First-principles data

Task: estimate the DFT (PBEsol) result for SnSiGe2 (space group P3m1, trigonal) (-1.5% biaxial strain in the (0001) plane).
Answer: calculated band gap 0.0 eV

Task: estimate the DFT (PBEsol) result for MgZn6O7 (space group R3m, rhombohedral) (+3% biaxial strain in the (0001) plane, other dimensions held).
Answer: mean electron mass 0.14 m_e

Task: estimate the PET-OMAD-S (machine-learned potential) result for CuIn4 (space group I4/mmm, tetragonal) (+3% uniaxial strain along [100]).
Answer: volume 22 Å³/atom

Task: estimate the HSE06 hybrid DFT result for a 2D sheet of ZrSnS4 (on the lattice of ZrSnSe4).
Answer: calculated smallest direct gap 1.548 eV

Q: What does HSE06 hybrid DFT give for TiNbCrN3 (space group P-3m1, trigonal) (P-3m1 order with 0% unlike pairs)?
A: The largest spin moment on one atom is 2.754 μB.

Task: estimate the PBE+D3(BJ) result for InTe (space group C2/m).
Answer: energy of formation -0.3 eV/atom
Experimentally, InTe (I4/mcm) has a formation enthalpy of -71.2 kJ/mol (298.15 K, direct synthesis in a calorimetric bomb).

Task: estimate the DFT (PBEsol) result for CaHgOS (space group P63mc, hexagonal) (-0.8% biaxial strain in the (0001) plane).
Answer: energy relative to the unstrained cell 0.866 meV/atom and mean in-plane stress, positive in tension -0.907 GPa

Task: estimate the PET-OMat-S (machine-learned potential) result for monoclinic LiYO2 (space group P21/c, monoclinic) (-1.2% biaxial strain in the (001) plane).
Answer: volume 13 Å³/atom
In experiments on unstrained LiYO2 (P21/c), the volume is 12.87 Å³/atom (diffraction).

Task: estimate the PBE+D3(BJ) result for NbSe2Br2 (space group C2/m, monoclinic) (+1.2% biaxial strain in the (001) plane) (remark: doubtful).
Answer: hole mass (harmonic mean over directions) 1.583 m_e

Task: estimate the DFT-LDA result for wurtzite GaN (space group P63mc).
Answer: volume 11 Å³/atom
In the lab, it shows a volume of 11.52 Å³/atom (diffraction).

Q: What does PET-MAD-S 1.6 (machine-learned potential) give for In3AlSb3As (space group Pmmm, orthorhombic)?
A: The bulk modulus is 56 GPa.

Task: estimate the DFT (PBE) result for a sheet of NbSe2 (-0.75% biaxial strain in its plane).
Answer: lowest optical phonon at the zone centre (negative if imaginary) 125.4 cm⁻¹

Q: What does r2SCAN+D3(BJ) give for zirconium tribromide (space group P63/mcm, hexagonal) (+1.6% biaxial strain in the (11-20) plane)?
A: The strain normal to the (11-20) plane is -0.662 %.

Task: estimate the r2SCAN meta-GGA result for CSi3 (space group Cmcm, orthorhombic).
Answer: volume 15 Å³/atom

Task: estimate the PET-OMAD-S (machine-learned potential) result for K2CuGaH6 (space group Fm-3m, cubic) (at 3 GPa).
Answer: volume 10 Å³/atom

Q: What does DFT-LDA give for GaAlNP (space group P3m1, trigonal) (remark: without LO-TO splitting)?
A: The top optical phonon is 556 cm-1.

Task: estimate the SevenNet-0 (machine-learned potential) result for PbGeSi2O8 (space group C2/m, monoclinic) (remark: without LO-TO splitting).
Answer: top optical phonon 834 cm-1

Q: What does DFT (PBEsol) give for LaMn2Si2 (space group I4/mmm, tetragonal) (-1.5% biaxial strain in the (001) plane)?
A: The net moment is 0.6 μB/atom.
In experiments on unstrained LaMn2Si2 (ThCr2Si2 type, I4/mmm), the saturation moment per atom is 0.616 μB (powder, 4.2 K, at 20 kOe, Faraday method).

Q: What does PET-OMAD-S (machine-learned potential) give for anticotunnite rubidium sulfide?
A: The volume is 34 Å³/atom.
Measurements on Rb2S (Fm-3m) find a volume of 37.31 Å³/atom (diffraction).

Q: What does r2SCAN meta-GGA give for Zr2N2S (space group P63/mmc)?
A: The lowest optical phonon at the zone centre (negative if imaginary) is 71.20 cm⁻¹, the mean electronic relative permittivity is 8.588 and the long-wavelength refractive index (mean over directions) is 2.930.

Q: What does PET-MAD-S 1.6 (machine-learned potential) give for YLuP4C4 (space group P4/m, tetragonal)?
A: The volume is 16 Å³/atom.

Task: estimate the DFT (PBE) result for SiGe5N8 (space group R-3m, rhombohedral).
Answer: hole mass (harmonic mean over directions) 0.784 m_e

Task: estimate the DFT (PBE) result for LaIn2Sn (space group P4/mmm, tetragonal) (+1.5% biaxial strain in the (110) plane) (remark: doubtful: the k-mesh, or the interpolation on it, may be too coarse).
Answer: density of states within about 0.2 eV of the Fermi level 0.626 states/eV per atom and mean Fermi velocity 4.793 10⁵ m/s

Task: estimate the MACE-MPA-0 (machine-learned potential) result for Sr2RuSnO6 (space group P4/mcc, tetragonal).
Answer: volume 13 Å³/atom

Task: estimate the SevenNet-l3i5 (machine-learned potential) result for WC-type tungsten mononitride (+1.6% biaxial strain in the (0001) plane, other dimensions held).
Answer: energy relative to the unstrained cell 14.56 meV/atom and mean in-plane stress, positive in tension 13.62 GPa

Task: estimate the DFT (PBEsol) result for zirconium germanate (space group P321, trigonal) (at 0.5 GPa).
Answer: mean electron mass 0.68 m_e

Task: estimate the DFT-LDA result for GeBi3SbS7 (space group P3m1, trigonal).
Answer: volume 23 Å³/atom

Task: estimate the MEAM (force field) result for Nb6Fe7 μ phase (+2% biaxial strain in the (0001) plane).
Answer: energy relative to the unstrained cell 8.079 meV/atom and mean in-plane stress, positive in tension 4.393 GPa

Q: What does DFT (PBEsol) give for Pb3SnTi2O9 (space group Cmmm)?
A: The density is 8.625 g/cm³, the mean distance to the nearest neighbour is 2.091 Å, the lattice constant a is 5.620 Å, the lattice constant b is 16.85 Å, the lattice constant c is 3.985 Å and the mean distance from the Sn site to its 6 nearest neighbours is 2.035 Å.

Task: estimate the DFT-LDA result for SbTaP2I2 (space group P-6m2, hexagonal) (at 1 GPa).
Answer: volume 25 Å³/atom

Q: What does DFT (PBEsol) give for a 2D sheet of cadmium bromide (on the lattice of CdCl2)?
A: The mean distance to the nearest neighbour is 2.740 Å, the height between the outermost atoms is 3.270 Å and the mean distance from the Br site to its 3 nearest neighbours is 2.740 Å.

Q: What does MACE-MPA-0 (machine-learned potential) give for CoVO4 (space group Cmmm, orthorhombic) (+2% biaxial strain in the (100) plane, other dimensions held)?
A: The energy relative to the unstrained cell is 8.041 meV/atom and the mean in-plane stress, positive in tension is 6.164 GPa.